formula  symmetry  system  method  remark  result  lab value
Sb2Se2Te  R-3m  free-standing 2D crystal, 1 layer  PBE+D3(BJ)  -  EA 4.57 eV  -
Cs2Y2Cd2Te5Se  Amm2  -  PBE  -  mass per unit volume 5.078 g/cm³; average nearest-neighbour interatomic distance 3.015 Å; lattice parameter a 11.68 Å; b 4.524 Å; unit-cell parameter c 17.15 Å; average distance between Se and its 3 nearest neighbours 2.828 Å  -
NbW2MoS8  P-6m2  neutral W interstitial (W_{i}), 36-atom cell, from the pure elements  PET-OMat-S (machine-learned potential)  doubtful: it includes the strain energy of another functional's geometry  defect formation energy 2.86 eV  -
LiAgCl2  P4/mmm  -  PET-OMAD-S (machine-learned potential)  -  single-crystal elastic constant C44 9.93 GPa  -
FeCoMnNi  P4mm  (110) surface, 6.1 Å film  PBE  -  work function φ 4.66 eV  -
black As  -  neutral As interstitial (As_{i}), 24-atom cell  r²SCAN  -  average DOS within approximately ±0.4 eV of the Fermi level 0.237 states/eV per atom  -
Ta3VO10  Amm2  neutral vacancy on the Ta sublattice (v_{Ta}) (site 3 of 3), 28-atom cell  WC  doubtful: the moment doesn't fit the electron count, so bands are partly filled on this k-mesh  total magnetic moment per cell 3.901 Bohr magnetons; maximum local spin moment 0.670 Bohr magnetons  -
PdAu  R-3m  Ni replacing Pd (NiPd), under +1% of biaxial strain in the (0001) plane ({111} on the underlying cubic axes), 1 in 16  PET-OMat-S (machine-learned potential)  -  substitution energy E_sub 0.47 eV  -
Pd7Ga3  C2/m  (0 1 0) facet, 6.2 Å film  PBE  -  specific surface energy 1.35 J/m²  -
naquite (FeSi)  -  -  HSEsol  doubtful: the step to a band edge, which was taken from another method's bands, may not hold here  computed band gap 1.34 eV  band gap = 0.06 eV (ε, B20)
willemite-II Si3N4  I-43d  -  BLYP  -  cell volume per atom 10.1 Å^3/atom  Si3N4 (P63/m): volume = 10.39 Å³/atom (200 K, diffraction)
KMo2AgC2  P-6m2  (11-20) facet, 4.7 Å film  PBEsol  -  specific surface energy 1.32 J/m²  -